Computed values

Formula & Space group & System & experiment & Theory & Remark & Result \\
\hline
niobium zirconium titanium nitride NbZrTi2N4 & Pmm2 & - & - & DFT (r2SCAN) & - & calculated density 6.680 g cm⁻³; average nearest-neighbour interatomic distance 2.163 Å; unit-cell parameter a 3.010 Å; length of lattice vector b 5.311 Å; length of lattice vector c 5.223 Å; average Nb-site bond length (6 nearest neighbors) 2.205 Å \\
Ga3B2P5 & Imm2 & - & - & hybrid DFT (HSE06) & - & calculated density 3.891 g cm⁻³; average nearest-neighbour interatomic distance 2.112 Å; unit-cell parameter a 3.567 Å; length of lattice vector b 18.23 Å; length of lattice vector c 5.062 Å; average distance from Ga to its 4 nearest neighbors 2.320 Å \\
Ta2FeZn3 & R-3m & - & - & DFT-PBEsol & not the ground state & calculated density 12.24 g cm⁻³; average nearest-neighbour interatomic distance 2.586 Å; unit-cell parameter a 4.886 Å; length of lattice vector c 12.09 Å; average Ta-site bond length (16 nearest neighbors) 2.906 Å \\
ordered Mg0.5Zn0.5RuGa & P-3m1 & - & - & DFT (r2SCAN) & - & calculated density 8.359 g cm⁻³; average nearest-neighbour interatomic distance 2.576 Å; unit-cell parameter a 4.328 Å; length of lattice vector c 5.281 Å; average Ru-site bond length (14 nearest neighbors) 2.831 Å \\
potassium lanthanum selenide KLaSe2 & R-3m & - & a = 4.405, c = 22.784 Å (powder X-ray diffraction) & DFT-PBEsol & - & calculated density 4.448 g cm⁻³; average nearest-neighbour interatomic distance 3.080 Å; unit-cell parameter a 4.386 Å; length of lattice vector c 22.59 Å; average K-site bond length (6 nearest neighbors) 3.329 Å \\
YK2O6Br & Fm-3m & - & - & DFT (r2SCAN) & - & calculated density 4.396 g cm⁻³; average nearest-neighbour interatomic distance 2.044 Å; unit-cell parameter a 8.032 Å; average Br-site bond length (6 nearest neighbors) 1.787 Å \\
tungsten oxide W2O3 & P63/mmc & - & - & rVV10 & - & calculated density 11.81 g cm⁻³; average nearest-neighbour interatomic distance 2.130 Å; unit-cell parameter a 2.828 Å; length of lattice vector c 16.88 Å; O-site bond distance averaged over the first neighbor shell 2.217 Å \\
barium lead fluoride BaPb2F6 & Immm & - & - & DFT (r2SCAN) & - & calculated density 6.785 g cm⁻³; average nearest-neighbour interatomic distance 2.566 Å; unit-cell parameter a 4.264 Å; length of lattice vector b 6.008 Å; length of lattice vector c 12.72 Å; average Ba-site bond length (8 nearest neighbors) 2.658 Å \\
indium tin oxide InSnO3 & P-31m & - & - & r²SCAN+D3(BJ) & - & calculated density 5.505 g cm⁻³; average nearest-neighbour interatomic distance 2.014 Å; unit-cell parameter a 5.466 Å; length of lattice vector c 6.564 Å; average O-site bond length (3 nearest neighbors) 2.098 Å \\
KCsAsH & P3m1 & - & - & hybrid DFT (HSE06) & - & calculated density 2.970 g cm⁻³; average nearest-neighbour interatomic distance 2.501 Å; unit-cell parameter a 5.671 Å; As-site bond distance averaged over the first neighbor shell 1.553 Å \\
yttrium titanium phosphide YTiP2 & R-3m & - & - & DFT (r2SCAN) & - & calculated density 4.393 g cm⁻³; average nearest-neighbour interatomic distance 2.608 Å; unit-cell parameter a 3.750 Å; length of lattice vector c 18.51 Å; average Ti-site bond length (6 nearest neighbors) 2.553 Å \\
Sc4LiCu intermetallic & Cmmm & - & - & DFT (r2SCAN) & - & calculated density 3.368 g cm⁻³; average nearest-neighbour interatomic distance 2.877 Å; unit-cell parameter a 4.682 Å; length of lattice vector b 11.26 Å; length of lattice vector c 4.681 Å; Sc-site bond distance averaged over the first neighbor shell 3.160 Å \\
BN & F-43m & +1.2% uniaxial strain along [001] & unstrained BN (zincblende, F-43m): density 3.45 g/cm³ (298 K) & hybrid DFT (HSE06) & - & calculated density 3.517 g cm⁻³; average nearest-neighbour interatomic distance 1.561 Å; shortest center-to-vertex distance in the N coordination polyhedron 1.561 Å; longest N bond length in the first coordination shell 1.561 Å; ⟨ε_⊥⟩ -0.208 % \\
Bi3SnIn2Au4Sb2 & I-42m & - & - & DFT (r2SCAN) & - & calculated density 10.43 g cm⁻³; average nearest-neighbour interatomic distance 2.901 Å; unit-cell parameter a 6.846 Å; length of lattice vector c 13.64 Å; average distance from Sn to its 4 nearest neighbors 2.804 Å; average distance from Bi to its 4 nearest neighbors 3.017 Å \\
InLiSi2O6 & C222 & - & - & hybrid DFT (HSE06) & - & calculated density 3.168 g cm⁻³; average nearest-neighbour interatomic distance 1.690 Å; unit-cell parameter a 5.442 Å; length of lattice vector b 9.556 Å; length of lattice vector c 5.521 Å; average In-site bond length (4 nearest neighbors) 2.023 Å \\
LaPt2In2B & P4/mmm & - & - & DFT (r2SCAN) & - & calculated density 10.80 g cm⁻³; average nearest-neighbour interatomic distance 2.525 Å; unit-cell parameter a 4.431 Å; length of lattice vector c 6.024 Å; average Pt-site bond length (2 nearest neighbors) 2.216 Å \\